First-principles data

When dolomite-type B2O6SnSr (R-3) is calculated with r2SCAN, the electronic permittivity is 3.01, the lowest optical vibration at Γ is 120 cm⁻¹ and the highest vibration at Γ, with the longitudinal shift is 1392 cm⁻¹.
We ran r2SCAN on trigonal Cl6CuHoSn (P3) and found that its electronic permittivity is 3.75, its lowest optical vibration at Γ is 44 cm⁻¹, its highest vibration at Γ, with the longitudinal shift is 289 cm⁻¹ and its mean frequency of the polar vibrations is 94 cm⁻¹.
We ran r2SCAN on TlAcTe2 (R-3m) and found that its electronic permittivity is 7.71.
We ran r2SCAN on orthorhombic Bi2Cl2O3Zn (Pnma) and found that its electronic permittivity is 4.23.
We ran r2SCAN on orthorhombic O3W (P212121) and found that its electronic permittivity is 4.41, its lowest optical vibration is 36 cm⁻¹, its highest vibration at Γ, with the longitudinal shift is 1005 cm⁻¹, its largest principal refractive index is 2.10 and its largest principal Born charge of W is 12.47 e. When O3W (P21/c) is measured, the electronic permittivity is 5 (300 K).
We ran r2SCAN on tetragonal NbO4Y (I41/amd) and found that its electronic permittivity is 3.77, its lowest optical vibration at Γ is 87 cm⁻¹ and its highest vibration at Γ, with the longitudinal shift is 907 cm⁻¹.
When Sr3O(O2)2 (C2/m) is calculated with r2SCAN, the electronic permittivity is 3.26, the lowest optical vibration at Γ is 73 cm⁻¹, the highest vibration at Γ, with the longitudinal shift is 959 cm⁻¹, the lowest polar vibration is 95 cm⁻¹ and the static birefringence is 1.57.
When γ-TeO2 (P212121) is calculated with r2SCAN, the electronic permittivity is 4.56, the lowest optical vibration at Γ is 54 cm⁻¹, the highest vibration at Γ, with the longitudinal shift is 818 cm⁻¹ and the mean frequency of the polar vibrations is 132 cm⁻¹. Experiment gives TeO2 (alpha, tetragonal paratellurite, P41212) an electronic permittivity of 5.38 (single crystal, along c, 300 K, FT-IR reflectance).